Simulation summary

| Crystal | Symmetry | Functional | Mean atomic volume [Å³/atom] | experiment |
|---|---|---|---|---|
| YAg(CO3)2 | #15 | DFT-r2SCAN | 12.3 | - |
| AgCr4SnSe8 | #216 | DFT-r2SCAN | 22.8 | - |
| Cs2Li3GaO4 | #72 | DFT-r2SCAN | 14.9 | - |
| Ca10(PO4)6Se | #147 | DFT-r2SCAN | 13.0 | volume 13.04 Å³/atom (diffraction) |
| MgAs4 | #92 | DFT-r2SCAN | 23.5 | volume 22.91 Å³/atom (diffraction) |
| CaAl2Te4 | P4/nbm | r2SCAN+rVV10 | 31.3 | - |
| ordered CdTe0.25S0.75 | #160 | r2SCAN+rVV10 | 27.2 | - |
| NiHfF6 | #148 | r2SCAN+U | 14.2 | - |
| lithium carbide (Li2C2) | #71 | DFT-r2SCAN | 11.7 | volume 11.99 Å³/atom (diffraction) |
| Bi3InS6 | Cmc21 | r2SCAN+rVV10 | 25.2 | - |
| Na3SmBr6 | R-3 | r2SCAN+rVV10 | 31.0 | - |
| L10 silver antimony telluride | - | r2SCAN+rVV10 | 27.7 | volume 27.91 Å³/atom (293 K, diffraction) |
| AgAuF6 | R-3 | DFT-r2SCAN | 16.9 | - |
| La3IrO7 | Cmcm | DFT-r2SCAN | 14.5 | - |
| silicon dioxide (SiO2) | #148 | DFT-r2SCAN | 17.9 | SiO2 (P3221): volume 12.57 Å³/atom (diffraction) |
| Ag2CuTaTe4 | #111 | r2SCAN+rVV10 | 29.7 | - |
| CaNbO4 | P-1 | DFT-r2SCAN | 14.1 | - |
| RhNbO4 | #109 | DFT-r2SCAN | 11.2 | - |
| ordered HgSe0.2S0.8 | #156 | r2SCAN+rVV10 | 26.3 | - |
| Ag3(PF6)F2 | #21 | r2SCAN+rVV10 | 14.9 | - |
| ZnInAsSe | #160 | r2SCAN+rVV10 | 25.5 | - |
| lithium zinc thiophosphate (LiZnPS4) | #82 | DFT-r2SCAN | 21.4 | volume 20.96 Å³/atom (diffraction) |
| orthorhombic Ca3Mn2O7 | #36 | r2SCAN+U | 11.1 | volume 11.10 Å³/atom (298 K, diffraction) |
| LaRhAl4Si2 | #123 | DFT-r2SCAN | 18.1 | - |